How well do first-principles methods describe Ag2BiO3 (Pnna)?

Volume. Calculations give 15.26 Å³/atom with r2SCAN. Measurements give 15.03 Å³/atom (diffraction).